compound  space group  case  theory  remark  result  measured
La3NOS2  C2/m  +2.25% shear strain between [100] and [010]  r2SCAN  -  mean distance to the closest neighbouring atom 2.506 Å; shortest La–X distance (X in the first shell) 2.262 Å; maximum distance from La to its first-shell neighbors 2.486 Å  -
rhombohedral NiF3  R-3c  -  PBEsol+SOC  -  maximum local spin moment 0.784 μB; largest single-atom μ_orb (magnitude) 0.051 μB  -
cubic MnCo2Al  Fm-3m  -  TM  -  average electron speed at the Fermi level 1.646 10⁵ m/s; spin polarization P close to the Fermi level 86.00 %; maximum local spin moment 2.608 μB  -
akimotoite (MgSiO3)  R-3  +4.5% shear strain between [11-20] and [0001]  rigid-ion Morse (force field)  without LO-TO splitting  highest phonon wavenumber at q = 0 (without LO–TO splitting) 924 1/cm  unstrained MgSiO3 (R-3): highest zone-centre phonon 802 cm⁻¹ (powder, 293 K, Raman spectroscopy)
MgAu2SiSe4  Pmn21  -  DD-r2SCANH  -  theoretical band gap 2.44 eV  -
Al2PSb  P3m1  -  PBEsol  without LO-TO splitting  highest phonon wavenumber at q = 0 (without LO–TO splitting) 412 1/cm  -
cubic Zr3GaC  Pm-3m  -  HSE03  -  compression modulus 146 GPa  -
SiC2N4  Pn-3m  at 4 GPa  PBEsol  -  static dielectric constant κ 4.7  -
Zn3SnTe4  I-42m  -  PET-OMAD-S (machine-learned potential)  -  volume per atom 31.7 Å³/atom  -
orthorhombic YScSi2  Amm2  at the lattice parameters of YScGe2  LDA  -  electronic density of states near the Fermi level (within about 0.2 eV) 0.618 states/eV per atom; average electron speed at the Fermi level 3.763 10⁵ m/s  -
tetragonal CoAg7  I4/mmm  -  PBEsol  not the ground state  softest optical mode frequency at q = 0 (negative if unstable) 89.51 1/cm  -
trigonal ordered Cd0.5Hg0.5S  P3m1  2/2 superlattice  HSE06  -  theoretical band gap 0.96 eV  -
trigonal NaLi2LaP2  P-3m1  -  PET-OMat-S (machine-learned potential)  -  volume per atom 19.2 Å³/atom  -
BaNiO2  Cmcm  -  r2SCAN  without LO-TO splitting  highest phonon wavenumber at q = 0 (without LO–TO splitting) 604 1/cm  -
Y2C electride  R-3m  -  mBEEF  -  volume per atom 23.2 Å³/atom  volume 22.71 Å³/atom (diffraction)
Hf2FeCu  Fm-3m  -  HSE06  -  net spin moment 0.05 μ_B/atom  -
SiGe3  I-42d  -  r2SCAN  -  softest optical mode frequency at q = 0 (negative if unstable) 92.86 1/cm  -
cubic Mg4Co3PtSb4  P-43m  -  r2SCAN  -  electronic density of states near the Fermi level (within about 0.4 eV) 0.734 states/eV per atom; highest Γ-point phonon frequency of the simulation cell 293.3 1/cm; formation energy referenced to the F-43m phases of MgCoSb and MgPtSb -3.258 meV/atom  -
Cd5Hg3S8  P3m1  -  PBEsol  -  Hill-averaged shear modulus GH 16.74 GPa; Hill Young's modulus EH 46.00 GPa; elastic constant C11 84.80 GPa; elastic constant C12 52.67 GPa; elastic constant C13 44.52 GPa  -
hexagonal VPtNi  P-6m2  -  r2SCAN+rVV10  -  electronic density of states near the Fermi level (within about 0.2 eV) 0.637 states/eV per atom; average electron speed at the Fermi level 4.704 10⁵ m/s  -
tetragonal ScAl2N3  I-4m2  uniaxial strain ∥ [001]: +2%  r2SCAN  -  strain-induced change in total energy 2.174 meV/atom; stress along the uniaxial loading direction (positive for tension) 3.177 GPa  -
trigonal ordered Si0.5Ge0.25Sn0.25  P3m1  -  optB88-vdW  -  electronic density of states near the Fermi level (within about 0.2 eV) 0.117 states/eV per atom  -
CaYZn2Ge2  P-3m1  -  PET-OMat-S (machine-learned potential)  -  compression modulus 60 GPa  -
Lu2S  P63mc  -  PBEsol  -  volume per atom 22.5 Å³/atom  -